Formula; Symmetry; experiment; Theory; Volume [Å³/atom]
orthorhombic AuRuGe2; Pmn2_1; -; GGA-PBEsol; 16
orthorhombic Pd2CuPAs; Pmm2; -; GGA-PBEsol; 17
rhombohedral YNaS2; R-3m; volume 22.49 Å³/atom (302 K, diffraction); GGA-PBE; 23
trigonal ZnCdS2; P3m1; -; GGA-PBEsol; 22
rhombohedral Ca2N; R-3m; volume 24.02 Å³/atom (298 K, diffraction); GGA-PBE; 24
L12 Ni3Fe; Pm-3m; volume 11.14 Å³/atom (diffraction); GGA-PBE; 11
cubic perovskite SnCsI3; -; SnCsI3 (Pnma): volume 43.59 Å³/atom (300 K, diffraction); PET-OMat-S (machine-learned potential); 50
rhombohedral ZnMgGe2O6; R3; -; GGA-PBE; 10
rhombohedral Al2Ga3As5; R3m; -; PET-OMAD-S (machine-learned potential); 23
tetragonal GaScBa2O4F2; I4/mmm; -; SevenNet-l3i5 (machine-learned potential); 14
CaSO4; F-43m; CaSO4 (Cmcm): volume 12.73 Å³/atom (diffraction); GGA-PBEsol; 25
rhombohedral CoMnS2; R-3m; -; PET-OMat-S (machine-learned potential); 15